{"formula": "SnGe", "sg": "Pmm2", "case": "(100) slab, 15.3 Å film, hydrogen-capped", "xc": "GGA-PBEsol", "work function Φ [eV]": 4.27}
{"formula": "AuBr", "sg": "P4_2/ncm", "case": "two-dimensional crystal, 1 layer", "xc": "r2SCAN+D3(BJ)", "vertical distance between the top and bottom atoms [angstrom]": 4.034, "a-axis length [angstrom]": 5.794, "b lattice parameter [angstrom]": 5.954}
{"formula": "cubic perovskite CsCdF3", "sg": "Pm-3m", "xc": "PBE+D3(BJ)", "calculated energy band gap [eV]": 3.31}
{"formula": "LaRh2B2C", "sg": "I4/mmm", "case": "barium on the lanthanum site, 1 in 5", "xc": "GGA-PBEsol", "electronic DOS in a window of about ±0.4 eV centered on the Fermi energy [states/eV per atom]": 0.421}
{"formula": "CaFCl", "sg": "P6_3/mmc", "xc": "r2SCAN+rVV10", "mean atomic volume [Å^3/atom]": 17.8, "experiment": "CaFCl (P4/nmm): volume = 17.23 Å³/atom (diffraction)"}
{"formula": "PtNiGeSi", "sg": "Pmn2_1", "xc": "GGA-PBEsol", "electronic DOS in a window of about ±0.2 eV centered on the Fermi energy [states/eV per atom]": 0.269}
{"formula": "ZnHgSSe", "sg": "R3m", "case": "(11-20) slab, 4.1 Å film", "xc": "MACE-MPA-0+D3(BJ) (machine-learned potential)", "surface formation energy [J/m²]": 0.38}
{"formula": "SnGe3", "sg": "R3m", "case": "(11-20) surface, 8.5 Å film, hydrogen-capped", "xc": "revPBE+D3(BJ)", "electron affinity χ [eV]": 3.73}
{"formula": "BaIn4", "case": "(100) thin film, about 7 Å thick, with Li for the outermost In", "xc": "r2SCAN+rVV10", "remark": "doubtful", "electronic DOS in a window of about ±0.2 eV centered on the Fermi energy [states/eV per atom]": 0.600}
{"formula": "Rb2KScH6", "sg": "Fm-3m", "case": "(110) slab, 6.5 Å film", "xc": "GGA-PBEsol", "ionisation energy [eV]": 4.40}
{"formula": "Ir6Pt", "sg": "R-3m", "case": "indium on the iridium site (site 1 of 3), 16.7% In", "xc": "GGA-PBE", "electronic DOS in a window of about ±0.4 eV centered on the Fermi energy [states/eV per atom]": 1.045}
{"formula": "GaBP2", "sg": "P3m1", "case": "(11-20) slab, 7.0 Å film", "xc": "GGA-PBEsol", "ionisation energy [eV]": 5.18}